Simulation summary

CsCl-type CsBr in Pm-3m, at 8 GPa by DFT-PBEsol => hole mass (harmonic mean over directions) 0.689 m_e, shear modulus (Hill average) 23.52 GPa, Young's modulus (Hill average) 61.34 GPa, elastic constant C11 69.63 GPa, elastic constant C12 43.43 GPa; vs measured: CsBr (Pm-3m) at ambient pressure: shear modulus 8.8 GPa, Young's modulus 22.2 GPa (polycrystal, 300 K, Hill average computed from single-crystal elastic constants), C11 30 GPa (single crystal, 298 K, adiabatic), C12 7.8 GPa (single crystal, 298 K, adiabatic)
rutile SnO2 in P42/mnm, No. 136, at a pressure of 1.5 GPa by DFT-PBEsol => hole mass (harmonic mean over directions) 1.374 m_e, shear modulus (Hill average) 88.08 GPa, Young's modulus (Hill average) 230.2 GPa, elastic constant C11 235.7 GPa, elastic constant C12 171.2 GPa; vs measured: SnO2 (P42/mnm) at ambient pressure: shear modulus 98 GPa (polycrystal, ultrasonic), Young's modulus 263 GPa (298 K); SnO2 (cassiterite (rutile structure), P42/mnm) at ambient pressure: C11 261.7 GPa (298 K), C12 177.2 GPa (298 K)
MgHgS2 in P-4m2, -1% uniaxial strain along [001] by DFT-PBEsol => hole mass (harmonic mean over directions) 0.337 m_e, shear modulus (Hill average) 16.37 GPa, Young's modulus (Hill average) 44.93 GPa, elastic constant C11 90.41 GPa, elastic constant C12 39.70 GPa
scandium indium nitride (ScInN2) in R-3m, No. 166 by DFT-PBEsol => hole mass (harmonic mean over directions) 0.400 m_e, shear modulus (Hill average) 110.1 GPa, Young's modulus (Hill average) 278.3 GPa, elastic constant C11 386.8 GPa, elastic constant C12 114.5 GPa
zinc-blende ZnSe in F-43m by MS2 => hole mass (harmonic mean over directions) 0.267 m_e; vs measured: hole mass 0.6 m_e (zincblende, 300 K)
calcium beryllium antimonide (CaBe2Sb2) in P-3m1, No. 164 by DFT-PBEsol (remark: doubtful: the gap is so narrow that the bands may be inverted) => hole mass (harmonic mean over directions) 0.178 m_e
AlB2N3 in I-4m2, No. 119, +1.6% biaxial strain parallel to (001) by revPBE => hole mass (harmonic mean over directions) 0.812 m_e, energy relative to the unstrained cell 6.549 meV/atom, mean in-plane stress, positive in tension 8.823 GPa
cristobalite-type BAsO4 in I-4, at 5 GPa by mBJ (remark: doubtful) => hole mass (harmonic mean over directions) 4.000 m_e
ZrSiC2 in R3m, No. 160, uniaxial [0001] strain of +1.5% by mBJ => hole mass (harmonic mean over directions) 0.731 m_e
zinc-blende InP in F-43m, +1.5% biaxial strain in the (001) plane by DFT (LDA) (remark: doubtful: the gap is so narrow that the bands may be inverted) => hole mass (harmonic mean over directions) 0.062 m_e; vs measured: unstrained InP (F-43m): hole mass 0.4 m_e (averaged)
Rb2AgBiCl6 in Fm-3m, on the lattice of Cs2AgBiCl6 by DFT-r2SCAN => hole mass (harmonic mean over directions) 0.436 m_e
Na2HgO2 in I4/mmm, -1.5% biaxial strain in the (001) plane by DFT-PBEsol (remark: doubtful) => hole mass (harmonic mean over directions) 2.558 m_e
zinc-blende CdSe, -0.5% biaxial strain parallel to (001) by RPBE => hole mass (harmonic mean over directions) 0.168 m_e, energy relative to the unstrained cell 0.307 meV/atom, mean in-plane stress, positive in tension -0.211 GPa; vs measured: unstrained CdSe (P63mc): hole mass 0.6 m_e (density-of-states)
InAlP2 in P-4m2, +2.4% biaxial strain in the (100) plane, other dimensions held by DFT-PBE => hole mass (harmonic mean over directions) 0.237 m_e
Zn2SeTe in P-4m2, No. 115, uniaxial [001] strain of +3% by DFT (LDA) => hole mass (harmonic mean over directions) 0.178 m_e, energy relative to the unstrained cell 3.411 meV/atom, uniaxial stress, positive in tension 1.579 GPa
Na7LiSe4 in P-43m by DFT (LDA) (remark: doubtful) => hole mass (harmonic mean over directions) 0.715 m_e